DFT results

We ran DFT-PBEsol on ZrO₂ (zirconia) [Pbcn] (+6.75% shear strain between [100] and [001]) and found that its calculated lowest direct bandgap is 3.676 eV. Measurements on unstrained ZrO2 (monoclinic, P21/c) find a smallest direct gap of 5.3 eV (electron energy loss spectroscopy).
We ran DFT-PBE on ZnHgSeTe [P3m1] (on the lattice of CdHgSeTe) (remark: doubtful) and found that its elastic tensor component C44 is 13.66 GPa, its Hill-averaged Poisson ratio is 0.293, its longitudinal sound velocity vl (polycrystalline) is 2.596 km/s, its transverse sound velocity vt of the polycrystalline aggregate is 1.404 km/s and its Debye temperature from elastic constants is 144.9 K.
When MoWS₂Se₂ [P6̄m2] is calculated with DFT-PBE, the CBM effective mass is 0.63 m_0.
We ran DFT-PBEsol on SnSiC₂ [P4̄m2] (on the lattice of GeSiC2) and found that its calculated lowest direct bandgap is 2.334 eV.
We ran PBE0@PBE on ZrSi₂N₄ [Pm] (on the lattice of GeSi2N4) and found that its calculated lowest direct bandgap is 3.443 eV.
When CuP₂ (copper diphosphide) [P2₁/c] (+1.6% uniaxial strain along [010]) is calculated with DFT-PBEsol, the lowest zone-centre optic mode frequency (negative when imaginary) is 92.48 cm^-1.
When WMoSe4 [P-6m2] (+0.75% biaxial strain in the (0001) plane) is calculated with PBE+D3(BJ), the lowest zone-centre optic mode frequency (negative when imaginary) is 27.82 cm^-1.
When ReSTe [R3m] is calculated with PBE+D3(BJ), the V/N is 19.7 Å³/atom. Measurements on ReSTe (F-43m) find a volume of 21.19 Å³/atom (diffraction).
When CaMgMn2Bi4 [Pmm2] is calculated with DFT (r2SCAN), the maximum site-projected spin moment is 4.166 Bohr magnetons.
We ran DFT (LDA) on Co₂CCl₂ [P3̄m1] and found that its mean density of states in a window of roughly ±0.2 eV centred on EF is 0.764 states/eV per atom, its degree of spin polarisation around EF is -47.78 % and its maximum site-projected spin moment is 0.582 Bohr magnetons.
We ran PBE+D3(BJ) on SnGeS₄ [P2/m] (+4.5% shear strain between [010] and [001]) and found that its CBM effective mass is 0.38 m_0.
When InAlS₃ [R3̄] is calculated with DFT-PBE, the CBM effective mass is 0.14 m_0.
When CaCN2 [R-3m] is calculated with DFT (r2SCAN), the CBM effective mass is 0.59 m_0.
We ran DFT-PBE on ZnSiN2 [R3m] (-0.8% biaxial strain in the (0001) plane) and found that its lowest zone-centre optic mode frequency (negative when imaginary) is 163.0 cm^-1.
We ran SCAN on Cs₂Sn₂PtS₄ [Fmmm] (remark: doubtful: it includes the strain energy of another functional's geometry) and found that its formation enthalpy is -0.66 eV per atom.
When Sr₂ZrSnO₆ [P4/mmm] (at 9 GPa) is calculated with GW (G₀W₀@PBE), the calculated band gap is 4.68 eV.
When CV₂ [P3̄m1] (+2.25% biaxial strain in the (0001) plane, other dimensions held) is calculated with DFT-PBE, the mean density of states in a window of roughly ±0.2 eV centred on EF is 0.577 states/eV per atom and the Fermi velocity averaged over the Fermi surface is 2.120 10⁵ m/s.
When B1 hafnium nitride (-1.6% biaxial strain in the (001) plane) is calculated with DFT-PBE, the density ρ is 14.07 g/cm3, the average nearest-neighbour interatomic distance is 2.231 Å, the min. N–1NN distance is 2.231 Å, the maximum distance from N to its first-shell neighbors is 2.281 Å and the εzz (z normal to the (001) plane) is 0.622 %. When unstrained HfN (Fm-3m) is measured, the density is 14 g/cm³.
We ran rSCAN on rock-salt HgTe [Fm-3m] (started as rocksalt) (remark: doubtful) and found that its energy relative to the P3121 phase is -5.91 meV per atom.
When HfSnO₄ [Cmmm] (+3% biaxial strain in the (001) plane) is calculated with DFT-PBEsol, the calculated band gap is 2.04 eV.
We ran DFT-PBE on Ag₃Cu₃Al₂ [R3̄m] (remark: doubtful: the k-mesh, or the interpolation on it, may be too coarse) and found that its mean density of states in a window of roughly ±0.2 eV centred on EF is 0.282 states/eV per atom.
When BaSnF₄ (barium tetrafluorostannate) [P4/nmm] is calculated with PBE+D3(BJ) (remark: without LO-TO splitting), the highest-frequency Γ mode without LO–TO splitting is 437 cm^-1. As measured, it has a highest zone-centre phonon of 467 cm⁻¹ (powder, Raman at ambient pressure).
We ran EAM (force field) on AgCuAl6 [P4/mmm] and found that its K0 is 104 GPa.
We ran r²SCAN+D3(BJ) on BAlNAs [Pmc2₁] and found that its calculated lowest direct bandgap is 0.746 eV.
When a two-dimensional structure of W₃S₅Te (+1.5% biaxial strain in its plane) is calculated with DFT-PBEsol, the strain-induced change in total energy is 6.452 meV per atom and the mean in-plane stress (σxx + σyy)/2 (negative in compression) is 2.402 N/m.
We ran WC on MgCdB4H16 [Cmm2] and found that its calculated band gap is 4.49 eV.
We ran revPBE on Hf₄GaAlC₂ [P6̄m2] and found that its mean density of states in a window of roughly ±0.2 eV centred on EF is 0.294 states/eV per atom.
We ran DFT (r2SCAN) on ScGaAl₂O₆ [R3] and found that its calculated band gap is 5.39 eV.
We ran rev-vdW-DF2 on Sn₃As₄ [Fd3̄m] and found that its V/N is 28.7 Å³/atom.
We ran PET-OMat-S (machine-learned potential) on InBAlAs₃ [Cm] and found that its Debye temperature from elastic constants is 349.1 K.
When Ge₂CO₂ [I4̄m2] is calculated with PBE+D3(BJ), the static relative permittivity is 9.1.
We ran SevenNet-0 (machine-learned potential) on NbSiC2 [P3m1] and found that its elastic tensor component C44 is 45.04 GPa, its Hill-averaged Poisson ratio is 0.366, its longitudinal sound velocity vl (polycrystalline) is 7.946 km/s, its transverse sound velocity vt of the polycrystalline aggregate is 3.655 km/s and its Debye temperature from elastic constants is 530.9 K.